Calculated properties

Bi₂AlFeO₆ (R3) (+3% uniaxial deformation along [0001], cell otherwise fixed) was studied in WC (remark: not the ground state), where its highest spin moment of any atom equals 3.698 Bohr magnetons, its strain energy per atom equals 5.987 meV atom⁻¹ and its uniaxial stress (+ tensile, − compressive) equals 5.186 GPa.
Experiment gives TaC (Fm-3m) a C44 of 190 GPa (B1, single crystal, neutron data), a Poisson's ratio of 0.24 (experiment of Brown et al. 1966) and a Debye temperature of 573 K (from elastic constants, per gram-atom basis, average or preferred value). rock-salt TaC (Fm-3m) was studied in SCAN, where its C44 equals 188.3 GPa, its polycrystalline Poisson's ratio ν (Hill average) equals 0.229, its aggregate compressional wave velocity V_P equals 6.715 km s⁻¹, its transverse wave speed c_T in a polycrystalline solid equals 3.981 km s⁻¹ and its Θ_D (elastic) equals 590.5 K.
Within rev-vdW-DF2, a 2D sheet of ordered W₀.₅Mo₀.₅S₂ is found to have an electron affinity χ of 4.06 eV.
TaSiC₂ (P3m1) (P3m1-type order, 38% pairs of dissimilar atoms) was studied in DFT-PBE, where its formation energy per atom equals 0.03 eV/atom.